Simulation summary

compound	space group	system	experiment	theory	remark	highest Γ-point phonon frequency [cm⁻¹]
Ba3CaN2O	P4/mmm	-	-	SevenNet-0 (machine-learned potential)	without LO-TO splitting	418
ruthenium	Pm-3n	-	-	HSE12	without LO-TO splitting	303
Na₂SnSTe₂	P3m1	in the Ag₂SnSTe₂ lattice	-	HSE06	without LO-TO splitting	249
chalcostibite copper antimony disulfide	Pnma	-1.5% uniaxial deformation along [100]	CuSbS2 (chalcostibite, Pnma): highest zone-centre phonon = 335 cm⁻¹ (film, Raman)	r²SCAN	without LO-TO splitting	343
MgAcSiBr	R-3m	in the MgAcGeBr lattice	-	rVV10	without LO-TO splitting	304
AgPb₂Br₅	C2/c	-	-	r²SCAN	without LO-TO splitting	135
Co₃Si₂	R-3m	-	-	MACE-MPA-0 (machine-learned potential)	without LO-TO splitting	417
Au₃Ag₂	C2/m	P = 4 GPa	-	r²SCAN	without LO-TO splitting	161
BeCu₂SnTe₄	I-4	-	-	r²SCAN	without LO-TO splitting	420
Hf3WAl2	P-3m1	-	-	PBEsol	without LO-TO splitting	321
Cu₂HgZrSe₂Te₂	Fmm2	-	-	PET-OMat-S (machine-learned potential)	without LO-TO splitting	247
Y₆P₃TeS₂	C2/m	[100], [010] shear strain component = +3.38%	-	PET-OMAD-S (machine-learned potential)	without LO-TO splitting	356
ordered Mg₀.₂Zn₀.₈S₀.₈Se₀.₂	R3m	-	-	r²SCAN	without LO-TO splitting	392
ScRh₂Pt	P4/mmm	-	-	PBEsol	without LO-TO splitting	246
ordered Hg₀.₂₅Mg₀.₇₅S₀.₇₅Se₀.₂₅	R3m	-	-	PET-OMAD-S (machine-learned potential)	without LO-TO splitting	373
HgSnSbBi	R3m	-	-	PET-OMat-S (machine-learned potential)	without LO-TO splitting	151
Mg3Cu3S4Te2	P3m1	-	-	PBEsol	without LO-TO splitting	400
Ni₂PdS₄	Cmmm	P = 3 GPa	-	r²SCAN	without LO-TO splitting	333
Ag₄LiI₅	R-3m	-	-	r²SCAN	without LO-TO splitting	247
GaSF	R3m	-	-	BEEF-vdW	without LO-TO splitting	610
CrB-type yttrium monosilicide	Cmcm	-1.5% uniaxial deformation along [010]	-	optPBE-vdW	without LO-TO splitting	332
TiZnSb	P4/nmm	-	-	PBEsol	without LO-TO splitting	269
ordered Si₀.₅Ge₀.₅	Fmmm	-	Si0.5Ge0.5 (diamond-type random alloy, Fd-3m): highest zone-centre phonon = 490 cm⁻¹ (film, 300 K, Raman scattering)	r²SCAN	without LO-TO splitting	495
BaPdAlGa	R3m	-	-	HSE06	without LO-TO splitting	251